Simulation summary

orthorhombic MoTe4W (Pmma, No. 51); rVV10 (remark: doubtful); hole mass (harmonic mean over directions): 1.465 m_e
tetragonal OSZr (P4/nmm, No. 129), under biaxial strain of -3.6% in the (110) plane, other dimensions fixed; HSE; computed band gap: 1.41 eV
tetragonal AgHf2 (I4/mmm, No. 139); r²SCAN; lowest optical phonon at the zone centre (negative if imaginary): 106.5 cm⁻¹
rhombohedral AsIn2N (R3m, No. 160), ε_[0001] = -2%, uniaxial; DFT-LDA; computed band gap: 0.00 eV
trigonal MgO2Zn (P3m1, No. 156), ε_[0001] = +1.5%, uniaxial; GGA-PBEsol; lattice constant a: 3.250 Å; lattice constant c: 20.86 Å; density: 4.236 g/cm³; mean distance to the nearest neighbour: 1.976 Å; shortest distance from Mg to its first shell of neighbours: 1.964 Å; longest distance from Mg to its first shell of neighbours: 1.994 Å
cubic GaIn3Sb4 (P-43m, No. 215); PBE+D3; formation energy: -0.13 eV per atom
orthorhombic Al4NbTi (Amm2, No. 38); GGA-PBE; formation energy: -0.34 eV per atom
tetragonal BaO3Ti (P4mm, No. 99); GGA-PBE (remark: without LO-TO splitting); highest zone-center phonon: 558 cm⁻¹; vs expt.: highest zone-centre phonon 515 cm⁻¹ (single crystal, Raman)
orthorhombic Mn2O4Ru (Cmce, No. 64); PBE+U; lattice constant a: 11.73 Å; lattice constant b: 5.274 Å; lattice constant c: 5.271 Å
orthorhombic GeSiSn2 (Pmm2, No. 25); GGA-PBEsol; lowest optical phonon at the zone centre (negative if imaginary): 48.98 cm⁻¹
In2SeTe, sheet, uniaxially strained in-plane by +2%, normal to a shortest lattice vector; SevenNet-l3i5 (machine-learned potential); energy relative to the unstrained cell: 1.581 meV/atom; uniaxial stress, positive in tension: 0.662 N/m
tetragonal CdCsF4Li (P4/mmm, No. 123); GGA-PBE; electron effective mass: 0.58 electron masses
rhombohedral InNi2O6Sb (R3, No. 146), biaxially strained by -3% in the (0001) plane; GGA-PBEsol; magnetic moment: 0.00 μB per atom
cubic PtSi (Fm-3m, No. 225); GGA-PBE; density: 11.51 g/cm³; mean distance to the nearest neighbour: 2.525 Å; lattice constant a: 5.050 Å; shortest distance from Pt to another atom: 2.525 Å; vs expt.: PtSi (MnP type, Pnma): density 12.4 g/cm³
O4SiZn2 phase II, biaxially strained by -2% in the (001) plane; GGA-PBE; energy relative to the unstrained cell: 4.155 meV/atom; mean in-plane stress, positive in tension: -2.558 GPa
trigonal Cd2SeTe (P3m1, No. 156), ε_[1-100] = -3%, uniaxial; bond-order (force field); energy relative to the unstrained cell: 3.528 meV/atom; uniaxial stress, positive in tension: -1.267 GPa